Compound & Space group & System & experiment & Method & Remark & Result \\
\hline
Bi2 Cr1 S2 Te2 & - & two-dimensional (2D) nanosheet, +4.5% biaxial strain in its plane & - & GGA-PBE & - & density of electronic states g(E) within roughly 0.2 eV on either side of the Fermi level 0.537 states/eV per atom; spin polarization near the Fermi level 99.12 %; maximum site-projected spin moment 3.623 μB; energy relative to the unstrained structure 24.49 meV atom⁻¹; average in-plane stress σ2D (+ tensile, − compressive) 3.966 N/m \\
magnesia & - & - & band gap = 7.8 eV & HSE & - & computed electronic band gap 6.50 eV \\
tetragonal Mn1 O6 Pb2 Ti1 & P4/mmm, no. 123 & +2% biaxial strain in the (001) plane, other dimensions held & - & GGA-PBE & - & net magnetization 0.30 μB/atom \\
tetragonal O10 P1 Ta1 V2 & P4, no. 75 & - & - & GGA-PBE & doubtful & direction-averaged hole mass mh (harmonic mean) 1.516 m0 \\